Crystal & Space group & Case & experiment & Theory & Remark & Result \\
\hline
M-YTaO4 & C2/c & - & YTaO4 (P2/c): volume = 12.25 Å³/atom (diffraction) & MACE-MPA-0+D3(BJ) (machine-learned potential) & - & average volume per atom 12.4 Å³ per atom \\
Co (cobalt metal) & - & slab cut parallel to the (001) plane, thickness ≈ 12 Å, Fe substituted for the outermost Co & - & PBE & - & average DOS within approximately ±0.2 eV of the Fermi level 1.212 states/eV per atom; degree of spin polarisation around E$_F$ -70.38 %; maximum spin magnetic moment on a single atom 2.758 μ_B \\
rhombohedral MgZn$_4$S$_5$ & R3m & - & - & WC & doubtful: it includes the strain energy of another functional's geometry & enthalpy of formation -1.02 eV per atom \\
lautite (CuAsS) & Pnma & (100) surface, 5.7 Å film & - & PBEsol & doubtful: it includes the strain energy of another functional's geometry & surface energy 0.55 J/m² \\
monoclinic Cd$_5$S$_2$SeTe$_2$ & Cm & substitutional Cl on the S site (site 2 of 2), sublattice concentration 1/6 & - & PBEsol & - & ΔE$_{sub}$ 0.35 eV \\
Ge2Si5 & R3m & neutral Si vacancy (site 1 of 10), 42-atom cell, Ge-rich & - & PET-OMat-S (machine-learned potential) & - & formation enthalpy 2.75 eV \\
monoclinic Ta$_3$SbO$_{10}$ & Pm & neutral O monovacancy (site 8 of 10), 28-atom supercell, referenced to the pure elements & - & AM05 & doubtful: it includes the strain energy of another functional's geometry & formation enthalpy 1.35 eV \\
tetragonal SnF$_2$ (tin(II) fluoride) & P4$_1$2$_1$2 & (001) slab, t$_{film}$ = 6.3 Å & - & SevenNet-0 (machine-learned potential) & - & surface energy 0.30 J/m² \\
rhombohedral BAlSb$_2$ & R3m & substitutional Ge on the B site, sublattice concentration 1/7 & - & PBE & - & average DOS within approximately ±0.4 eV of the Fermi level 0.132 states/eV per atom \\
SnSi3C4 & P-43m & - & - & MACE-MPA-0 (machine-learned potential) & - & G$_{Hill}$ 116.1 GPa; VRH-averaged elastic modulus E 285.4 GPa; maximum phonon frequency at Γ (simulation cell) 789.9 cm⁻¹; SiC–SnC mixing energy (F$\bar{4}$3m endmembers as reference) 85.71 meV per atom; ν$_{VRH}$ 0.229; calculated Vickers hardness (empirical relation) 17.54 GPa \\
orthorhombic BaAg$_2$TiS$_4$(010) surface & I222 & t$_{film}$ = 10.5 Å & - & r2SCAN & - & surface energy 0.28 J/m² \\
HfSeTe & - & two-dimensional crystal & - & rSCAN & - & conduction band minimum below the vacuum level 4.81 eV \\
monoclinic GeSi$_2$ & Cm & neutral Ge monovacancy (site 4 of 4), supercell size: 36 atoms & - & PBEsol & - & computed energy gap between occupied and unoccupied states 0.000 eV \\
orthorhombic Ga$_2$AlAs$_3$(010) surface & Imm2 & t$_{film}$ = 12.2 Å & - & PW91 & - & conduction band minimum below the vacuum level 3.98 eV \\
SnGeSiN$_4$ & - & slab cut parallel to the (100) plane, approximately 14 Å thick, indexed in the ordered unit cell, with Pb on the outermost Sn sites & - & PBEsol & - & average DOS within approximately ±0.2 eV of the Fermi level 0.441 states/eV per atom \\
rhombohedral TiZrCN & R3m & - & - & AM05 & - & average DOS within approximately ±0.4 eV of the Fermi level 0.303 states/eV per atom \\